Computed values

| Formula | Symmetry | Case | Theory | Remark | Net moment [μB/atom] | experiment |
|---|---|---|---|---|---|---|
| HfNi4As2 | - | (001) thin film, around 8 Å in thickness, indices relative to the ordered structure's axes, outermost Ni exchanged for Fe | r²SCAN+rVV10 | - | 0.9 | - |
| MnGaGe | P4/nmm | - | DFT (PBE) | doubtful | 0.6 | saturation moment per atom 0.553 μB (Cu2Sb type) |
| Pd3Ni | C2/c | - | vdW-DF-cx | - | 0.4 | - |
| RhCo | - | (001) thin film, ~8 Å slab cut parallel to the {10-11} planes of the hexagonal parent structure | DFT (PBEsol) | - | 1.2 | - |
| nickel | - | (0001) thin film, thickness ≈ 8 Å, Fe substituted for the outermost Ni | WC | - | 1.6 | - |
| Fe2Ni3 | - | (100) thin film, ~7 Å slab cut parallel to {211} of the cubic parent structure, with Mn occupying the outermost Fe sites | DFT (PBEsol) | - | 1.7 | - |
| VTiO4 | Cmmm | - | DFT (PBE) | - | 0.2 | - |
| TiGaCl6 | R3 | free-standing 2D crystal, 2L | DFT (PBEsol) | - | 0.1 | - |
| Na4CuPdF8 | P-1 | - | r2SCAN meta-GGA | - | 0.1 | - |
| VFeB2(010) slab | Amm2 | 6.0 Å thick film | DFT (PBE) | - | 0.5 | - |
| Ta2VMoO6 | R3 | - | DFT (PBEsol) | - | 0.3 | - |
| CrNbSe2S2 | - | sheet | DFT (PBEsol) | - | 0.4 | - |
| Co2Al(11-20) slab | P-3m1 | 7.9 Å thick film | r2SCAN meta-GGA | - | 0.9 | - |
| EuSrO2(110) slab | P4/mmm | 7.7 Å thick film | DFT (PBE) | - | 1.7 | - |
| VNbO4 | I-4m2 | - | DFT (PBE) | - | 0.3 | - |
| L10 NiFe | - | - | DFT (PBE) | - | 1.6 | Fe0.5Ni0.5 (alloy, Fm-3m): saturation moment per atom 1.65 μB (magnetisation) |
| tantalum hemicarbide | - | (10-10) thin film, thickness ≈ 8 Å, V substituted for the outermost Ta | DFT-LDA | - | 0.3 | - |
| Fe3SSe2 | P3m1 | free-standing 2D crystal, 1L nanosheet | DFT-LDA | doubtful | 0.2 | - |
| Pd2Ni3 | Immm | - | DFT (PBE) | - | 0.6 | - |
| CoPdNi(11-20) slab | P3m1 | 7.8 Å thick film | vdW-DF2 | - | 0.9 | - |
| MnNiP(010) slab | Pnma | 5.2 Å thick film | DFT-LDA | - | 1.1 | - |
| CuNi2I6 | C2/m | - | DFT (PBE) | not the ground state | 0.4 | - |
| B2 iron rhodium(110) slab | - | 6.3 Å thick film | DFT (PBEsol) | - | 2.1 | - |
| bcc iron | - | - | DFT (PBEsol) | - | 2.2 | saturation moment per atom 2.22 μB (from saturation magnetisation) |
| Ta2NbVTeSe7 | - | sheet | RPBE | - | 0.2 | - |
| CsCl-type SiCo | Pm-3m | (110) surface, 13.8 Å film | DFT (PBEsol) | - | 0.2 | - |
| MoMn | Cmmm | (010) surface, 12.7 Å film | DFT (PBEsol) | - | 0.7 | - |
| FeRuZnGe | I4/mmm | - | r2SCAN meta-GGA | - | 0.6 | - |
| monoclinic chromium(III) chloride | - | free-standing 2D crystal, 2L | SCAN | - | 0.8 | - |
| AuCuFe2Bi2 | - | (001) thin film, ~8 Å thick | DFT (PBE) | - | 0.9 | - |
| Mn2CoNi(110) slab | P4/mmm | 4.0 Å thick film | DFT (PBEsol) | - | 2.2 | - |
| cobalt | - | (0001) thin film, thickness ≈ 8 Å, Cu substituted for the outermost Co | RPBE | - | 0.8 | - |